Benchmark for BaCr10O15 (Cmce)

Volume
- experiment: 10.51 Å³/atom (diffraction)
- calculated, r2SCAN+U: 10.63 Å³/atom